First-principles data

With PBE0@PBE, we obtain for Ga2TeSe [P6_3mc, #186] ((0001) in-plane biaxial strain of +1.5%) (remark: doubtful: the step to a band edge, which was taken from another method's bands, may not hold here) a calculated direct band gap of 0.865 eV. In experiments on GaTe0.5Se0.5 (alloy, monoclinic, C2/m), the band gap is 1.8 eV (nanostructure, photoluminescence).
With GW (G0W0@PBE), we obtain for InScN2 [P3m1, #156] (under an applied pressure of 6 GPa) a calculated direct band gap of 2.302 eV.
Calculations on Zn2SSe [R3m] with PBE0@PBE yield a calculated direct band gap of 3.469 eV.
Calculations on a sheet of Sb2SSeTe with PBE+D3(BJ) yield a calculated direct band gap of 1.137 eV.
Calculations on rock-salt PbTe with PBE0@PBE yield a calculated direct band gap of 1.514 eV. As measured, it has a smallest direct gap of 0.32 eV (rocksalt, 300 K).
With r2SCAN meta-GGA, we obtain for HfSnSSe3 [P3m1] a calculated direct band gap of 1.550 eV.
With HSE06@PBE, we obtain for Ga2AlN3 [P3m1] (-3% uniaxial strain along [11-20]) a calculated direct band gap of 3.590 eV. Experimentally, Ga2AlN3 (alloy, P63mc) has a band gap of 4.09 eV (film, photoluminescence peak).
Calculations on KH2PO3S [Cm, #8] ((010) in-plane biaxial strain of -0.5%) with GLLB-SC yield a calculated direct band gap of 8.358 eV.
With r²SCAN+D4, we obtain for a 2D sheet of GaS a calculated direct band gap of 3.137 eV.
With DFT-LDA, we obtain for GaSc3AlN5 [Cm, #8] a calculated direct band gap of 1.339 eV.
With PBEsol0, we obtain for zinc-blende GaSb (cell parameters taken from AlSb) a calculated direct band gap of 0.774 eV. Experiment gives unstrained GaSb (F-43m) a band gap of 0.67 eV (direct).
Calculations on a 2D sheet of MoSe2 (under an in-plane biaxial strain of -2%) with HSE06@PBE yield a calculated direct band gap of 2.157 eV.
With GW (G0W0@PBE), we obtain for In3GaSe3S [P3m1, #156] (under an applied pressure of 4 GPa) a calculated direct band gap of 1.423 eV.
Calculations on AlNO4 [P3_221, #154] with HSE06@PBE yield a calculated direct band gap of 7.928 eV.
Calculations on wurtzite AlN [P6_3mc, #186] with HSE06 hybrid DFT yield a calculated direct band gap of 5.359 eV. Experiment gives it a band gap of 6.2 eV (2H, 300 K).
Calculations on BaK2S2 [P-3m1] with GW (G0W0@PBE) yield a calculated direct band gap of 4.324 eV.
Calculations on BiSb [R3m, #160] with rSCAN (remark: doubtful: the gap is so narrow that the bands may be crossed or inverted) yield a calculated direct band gap of 0.471 eV.
With HSE06@PBE, we obtain for Sb2AsPO10 [C2] (+1.5% uniaxial strain along [001], other dimensions held) a calculated direct band gap of 3.646 eV.
Calculations on γ-Si3N4 [Fd-3m, #227] with HSE06@PBE yield a calculated direct band gap of 4.657 eV. As measured, it has a band gap of 5.05 eV (γ, spinel).
With DFT-LDA, we obtain for 2H-SiC [P63mc] (+1% biaxial strain in the (0001) plane) a calculated direct band gap of 3.720 eV. Experiment gives unstrained SiC (3C, F-43m) a smallest direct gap of 5.8 eV (X5v-X1c critical point transition, assigned with band calculation, reflectivity).
With HSE06@PBE, we obtain for cassiterite (SnO2) ((001) in-plane biaxial strain of +1%) a calculated direct band gap of 2.256 eV. When SnO2 (P42/mnm) is measured, the band gap is 3.5 eV (n-type electrode).
Calculations on AgPO3 [R3m] with GW (G0W0@PBE) yield a calculated direct band gap of 3.936 eV.
With HSE06@PBE, we obtain for Cs4HgCdTe2 [R-3m, #166] (+2% biaxial strain parallel to (0001), zero out-of-plane strain) a calculated direct band gap of 2.369 eV.
Calculations on sillimanite (Al2SiO5) [Pnma, #62] ((100) in-plane biaxial strain of +0.8%) with HSE06@PBE yield a calculated direct band gap of 7.180 eV. When unstrained Al2SiO5 (Pnma) is measured, the band gap is 9.1 eV (single crystal, XPS valence edge plus core-level electron energy loss onset).
Calculations on Si3Ge2Sn [Imm2, #44] (-2.4% axial strain along [100] at fixed cross-section) with DFT (PBEsol) (remark: doubtful: the gap is so narrow that the bands may be crossed or inverted) yield a calculated direct band gap of 0.109 eV.
With DFT (PBE), we obtain for NiSnO3 [R-3, #148] a calculated direct band gap of 0.850 eV.
Calculations on BaAlBO3F2 [P-62c] (-1.5% uniaxial strain along [0001]) with HSE06@PBE yield a calculated direct band gap of 8.447 eV. In experiments on unstrained BaAlBO3F2 (P-62c), the optical gap is 7.52 eV (UV absorption edge).
Calculations on SnSi2O6 [C222, #21] with DFT (PBEsol) yield a calculated direct band gap of 3.147 eV.
Calculations on CdZn2STe2 [Cm, #8] with optB88-vdW yield a calculated direct band gap of 0.601 eV.
Calculations on Y3TaO7 [Cmmm] with HSE06@PBE yield a calculated direct band gap of 5.300 eV.
With r2SCAN meta-GGA, we obtain for AsTaCl8 [P2, #3] (cell parameters taken from SbTaCl8) a calculated direct band gap of 2.686 eV.
With revPBE, we obtain for a 2D sheet of Zr2SnPtS8 a calculated direct band gap of 1.074 eV.